DFT results

| Crystal | Symmetry | System | Theory | Remark | Result | measured |
|---|---|---|---|---|---|---|
| RbAg3Te2 | P-3m1, trigonal | neutral H interstitial (H(i)), 36-atom cell, from the pure elements | DFT-LDA | doubtful: it includes the strain energy of another functional's geometry | formation energy 0.86 eV | - |
| PdPtGe | P3m1, trigonal | (11-20) surface, 8.1 Å film | r2SCAN meta-GGA | - | work function φ 4.82 eV | - |
| VPtSe3Te | Pm, monoclinic | sheet, 1 layer | TM | - | DOS near EF (about ±0.2 eV) 0.263 states/eV per atom; spin polarization ratio near the Fermi energy 71.68 %; maximum local spin moment 1.171 Bohr magnetons | - |
| BaPdSi | P213 | (001) surface, 10.0 Å film | DFT (PBEsol) | - | DOS near EF (about ±0.2 eV) 0.595 states/eV per atom | - |
| TiSn2S6 | P-31m, trigonal | sheet, 2 layers | HSE06+D3 | - | CBM depth below vacuum 5.97 eV | - |
| 3C-SiC | - | Mg at the Si position (Mg(Si)), 1 in 27 | OFR2 | doubtful: it includes the strain energy of another functional's geometry | substitutional energy 4.02 eV | - |
| KBH4 | P42/nmc, tetragonal | (100) surface, 11.6 Å film | HSE06 hybrid DFT | - | ionization energy 7.35 eV | - |
| LaF3 | P63/mmc, hexagonal | - | PET-MAD-S 1.6 (machine-learned potential) | - | volume 13.8 Å^3/atom | volume = 13.70 Å³/atom (diffraction) |
| orthorhombic AgCNS | Pnnm, orthorhombic | Mg at the Ag position (Mg(Ag)), 1 in 8 | HSE12s | - | calculated widest DOS gap near the Fermi level EF 1.340 eV; calculated electronic gap between occupied and empty levels 1.267 eV; net μ_spin per cell 1 Bohr magnetons; maximum local spin moment 0.128 Bohr magnetons | AgCNS (C2/c): band gap = 3.4 eV (powder, nanostructure, diffuse reflectance) |
| rhombohedral LaAlO3 | R-3c, rhombohedral | - | r2SCAN meta-GGA | - | calculated widest DOS gap near the Fermi level EF 4.384 eV; calculated electronic gap between occupied and empty levels 4.384 eV | band gap = 5.6 eV (single crystal, optical measurement) |
| BaMg2AgGa | I4mm, tetragonal | (100) surface, 7.0 Å film | HSE06 hybrid DFT | - | calculated energy band gap 0.00 eV | - |
| CdZnHg2STe3 | Amm2 | - | MACE-MPA-0 (machine-learned potential) | - | formation enthalpy -0.34 eV per atom | - |
| Hf4AlC3 | P63/mmc, hexagonal | - | DFT-LDA | doubtful: it includes the strain energy of another functional's geometry | formation enthalpy -0.90 eV per atom | - |
| Zr6B2CS3 | P-1, triclinic | neutral C antisite on the B site (C(B)), 36-atom cell, from the pure elements | SevenNet-l3i5 (machine-learned potential) | - | formation energy -0.42 eV | - |
| MnSbS2Cl | Pnma, orthorhombic | (010) surface, 5.7 Å film | r²SCAN+rVV10 | not the ground state; doubtful: it includes the strain energy of another functional's geometry | specific surface energy 0.73 J/m^2 | - |
| Au5Ag2In6Sb2 | P1 | - | DFT (PBEsol) | - | DOS near EF (about ±0.4 eV) 0.315 states/eV per atom | - |